Simulation summary

| Crystal | Symmetry | Theory | Calculated band gap [eV] | lab value |
|---|---|---|---|---|
| Li$_3$Mg$_4$TaO$_8$ | Cm, monoclinic | DD-r2SCANH with spin-orbit coupling | 6.1 | - |
| Li$_2$BeF$_4$ (FLiBe) | I$\bar{4}$2m, tetragonal | hybrid DFT (HSE06) | 10.1 | - |
| BaSn$_3$I$_8$ | R$\bar{3}$m, rhombohedral | hybrid DFT (HSE06) | 2.4 | - |
| LiPb$_2$InS$_4$ | C2/m, monoclinic | hybrid DFT (HSE06) | 1.3 | - |
| KLaS$_2$ (potassium lanthanum sulfide) | R$\bar{3}$m, rhombohedral | hybrid DFT (HSE06) | 3.5 | KLaS2 (R-3m): band gap = 3.82 eV (doped, band edge in photoluminescence excitation) |
| K$_2$Zn$_2$AlAs$_3$ | P6$_3$mc, hexagonal | hybrid DFT (HSE06) | 1.1 | - |
| Cs2BrClF2 | Cmcm | hybrid DFT (HSE06) | 4.3 | - |
| BaMgMo$_2$O$_8$ | P$\bar{3}$m1, trigonal | hybrid DFT (HSE06) | 5.7 | - |
| LiHf2N3 | C2/m | optB86b-vdW | 0.6 | - |
| Cd$_3$Zn$_2$(PO$_4$)$_2$ | P2$_1$/c, monoclinic | hybrid DFT (HSE06) | 2.0 | - |
| half-Heusler TiPtGe | F-43m | hybrid DFT (HSE06) | 1.6 | - |
| Zn$_2$GaAsTe$_2$ | Imm2, orthorhombic | DD-RSH-CAM with spin-orbit coupling | 1.6 | - |